When BiSbSe3 (Cc, monoclinic) is calculated with MACE-MPA-0 (machine-learned potential), the formation enthalpy is -0.26 eV per atom.
We ran PET-OMat-S (machine-learned potential) on CsSnIClBr (Pmmm, orthorhombic) (1 + 1 superlattice) and found that its formation enthalpy is -1.35 eV per atom.
We ran PBE on TiCuNiAl (P4mm, tetragonal) and found that its formation enthalpy is -0.36 eV per atom.
We ran WC on CdMg3Se2S2 (Cm) (1 + 1 superlattice) and found that its formation enthalpy is -1.17 eV per atom.
We ran PBEsol on ZnHfO3 (R-3c) and found that its formation enthalpy is -2.70 eV per atom.
We ran LDA on NaInSe2 (I-42d) (remark: doubtful: it includes the strain energy of another functional's geometry) and found that its formation enthalpy is -0.80 eV per atom.
When W2N (R-3m, rhombohedral) is calculated with PBEsol, the formation enthalpy is -0.23 eV per atom. Measurements on W2N (Fm-3m) find a formation enthalpy of -17 kcal/mol (298 K).
We ran PET-MAD-S 1.6 (machine-learned potential) on Ga3AlSb2As2 (Amm2) (1 + 1 superlattice) and found that its formation enthalpy is -0.33 eV per atom.
When NaAgTe (P4/nmm) is calculated with PBE, the formation enthalpy is -0.55 eV per atom.
We ran PBE on ordered YHf0.5Ti0.5C4 (Pmmm, orthorhombic) (2 + 2 superlattice) (remark: doubtful: it includes the strain energy of another functional's geometry) and found that its formation enthalpy is 0.18 eV per atom.
When Zr2NiPtGe2 (P-4m2, tetragonal) (3 + 3 superlattice) is calculated with PBEsol, the formation enthalpy is -0.92 eV per atom.
When an ultrathin sheet of GeSb2Se4 is calculated with rev-vdW-DF2, the formation enthalpy is -0.20 eV per atom.
We ran PBEsol on NbWMo2C2Si2 (P3m1) (2 + 2 superlattice) and found that its formation enthalpy is -0.19 eV per atom.
We ran LAK on ordered Ba0.5Sr0.5ZrO3 (P4/mmm, tetragonal) (1 + 1 superlattice) (remark: doubtful: it includes the strain energy of another functional's geometry) and found that its formation enthalpy is -3.63 eV per atom.
When ordered Zn0.5Cd0.5O (P-4m2, tetragonal) is calculated with PBEsol, the formation enthalpy is -1.23 eV per atom.
We ran PBEsol on ordered Mg2Si0.5Ge0.5 (P4/mmm, tetragonal) (1 + 1 superlattice) and found that its formation enthalpy is -0.22 eV per atom.
When ordered Mg0.5Cd0.5Te (P-4m2, tetragonal) is calculated with PBEsol, the formation enthalpy is -0.60 eV per atom.
When La2Pt4AlGeSi2 (P4mm, tetragonal) (1 + 1 superlattice) is calculated with LDA (remark: doubtful: it includes the strain energy of another functional's geometry), the formation enthalpy is -1.08 eV per atom.
We ran optB88-vdW on MnP-type PtGe (Pnma) and found that its formation enthalpy is -0.38 eV per atom. Measurements on PtGe (Pnma) find a formation enthalpy of -90.79 kJ/mol, or -0.4705 eV/atom (direct synthesis calorimetry).
We ran WC on MgZnPI (Pc) (2 + 2 superlattice) (remark: doubtful: it includes the strain energy of another functional's geometry) and found that its formation enthalpy is -0.45 eV per atom.
When ordered HfSTe0.5Se0.5 (P3m1, trigonal) (3 + 3 superlattice) is calculated with PBE+D3(BJ), the formation enthalpy is -1.38 eV per atom.
We ran r²SCAN on PtNiSiGe (Pm, monoclinic) (1 + 1 superlattice) (remark: doubtful: it includes the strain energy of another functional's geometry) and found that its formation enthalpy is -0.43 eV per atom.
We ran r2SCAN+rVV10 on HfZrC2 (C2/m) (remark: doubtful: it includes the strain energy of another functional's geometry) and found that its formation enthalpy is -1.13 eV per atom.
We ran PBE on K2PtS2 (Immm) and found that its formation enthalpy is -0.97 eV per atom.